{"compound": "Ba2SeH2", "space_group": "I4/mmm", "system": "+1% biaxial strain in the (100) plane", "method": "HISS", "average volume per atom [A^3/atom]": 24.5}
{"compound": "orthorhombic AlGaSbBi", "space_group": "No. 24", "method": "MACE-MPA-0 (machine-learned potential)", "average volume per atom [A^3/atom]": 31.4}
{"compound": "cubic ordered Mg0.25Cd0.75Se", "space_group": "No. 215", "method": "LAK", "average volume per atom [A^3/atom]": 29.4}
{"compound": "trigonal boron monosulfide", "space_group": "No. 164", "experiment": "BS (rhombohedral layered r-BS, R-3m): highest zone-centre phonon 1041 cm⁻¹ (powder, Raman scattering)", "method": "rev-vdW-DF2", "remark": "without LO-TO splitting", "highest Γ-point phonon frequency [cm-1]": 1030}